Computed values

1. cubic O4Tl2W (space group Fd-3m, #227): r2SCANh volume per atom 19.2 Å³ per atom
2. Fe2GeS4 (space group I-42m): r2SCANh volume per atom 23.0 Å³ per atom
3. monoclinic LiOH·H2O (space group C2/m, #12): optB86b-vdW volume per atom 7.6 Å³ per atom; vs observed: volume = 7.59 Å³/atom (diffraction)
4. tetragonal Ba10Li6O28W5 (space group I-4, #82): DFT-HSE06 volume per atom 14.5 Å³ per atom
5. cubic Mn3NaO4 (space group Pm-3m, #221): PBE+U volume per atom 11.0 Å³ per atom
6. BiCdO2Cl (space group P21/m): DFT-r2SCAN volume per atom 19.6 Å³ per atom; vs observed: volume = 18.65 Å³/atom (293 K, diffraction)
7. cubic Al4GdLa (space group F-43m, #216): DFT-r2SCAN volume per atom 21.5 Å³ per atom
8. hexagonal Br3TlV (space group P6_3/mmc, #194): r2SCAN+U+rVV10 volume per atom 28.4 Å³ per atom
9. hexagonal BeSiSr (space group P6_3/mmc, #194): DFT-r2SCAN volume per atom 21.6 Å³ per atom
10. tetragonal AlAs2Sc (space group I-42d, #122): r2SCANh volume per atom 25.4 Å³ per atom
11. hexagonal Fe2KLiO4 (space group P-62c, #190): DFT-r2SCAN volume per atom 15.4 Å³ per atom
12. KCdAs (space group P-6m2): HSEsol volume per atom 29.7 Å³ per atom